First-principles data

Within r2SCAN meta-GGA, perovskite LiNiH3 is found to have a mass density of 3.43 g/cm3, an E_coh of 2.93 eV per atom and a DOS at E_F of 0.14 per eV per atom.

Within r2SCAN meta-GGA, TiGa3 in Pm-3m is found to have a heat of formation of -0.33 eV per atom.

Within r2SCANh, lithium aluminate (LiAlO2) in I41/amd is found to have a volume of 7.7 Å3/atom. When LiAlO2 (P41212) is measured, the volume is 10.52 Å³/atom (diffraction).

K2Li2GeS4 in P2/c was studied in HSE06 hybrid DFT, where its net magnetization equals 0.00 Bohr magnetons per atom.

Cs2Co2O5 in R-3m was studied in HSE06 hybrid DFT, where its Heyd–Scuseria–Ernzerhof (HSE06) energy gap E_g equals 3.00 eV.

Within HSE06 hybrid DFT, Tl2AgGaF6 in Fm-3m is found to have a calculated direct band gap of 4.71 eV, a mass density of 7.01 g/cm3 and a formation energy with respect to competing phases of -21 meV per atom.

CsRhPd4As3 in Cmcm was studied in r2SCAN meta-GGA, where its mass density equals 8.48 g/cm3, its E_coh equals 3.90 eV per atom and its DOS at E_F equals 0.481 per eV per atom.

Nb5S2 in I4/mmm (spin-unpolarized) was studied in r2SCAN+rVV10, where its heat of formation equals -0.68 eV per atom.

NaNi2FeO6 in Cmcm was studied in r2SCAN meta-GGA, where its heat of formation equals -1.27 eV per atom.

Within DFT (PBE), Ba2CrO4 in P21/m is found to have a volume of 18.6 Å3/atom. In experiments on Ba2CrO4 (Pna21), the volume is 16.76 Å³/atom (diffraction).

ZnBeGe2N4 in P-42m was studied in r2SCAN+rVV10, where its mass density equals 5.63 g/cm3, its formation energy with respect to competing phases equals 63 meV per atom and its E_coh equals 4.66 eV per atom.

Within RPBE, Rb2SrHfO4 in P2/c (compare: mixture) is found to have a V_0 (RPBE) of 18.33 Å3/atom and an E_form (GGA-RPBE) of -2.312 eV per atom.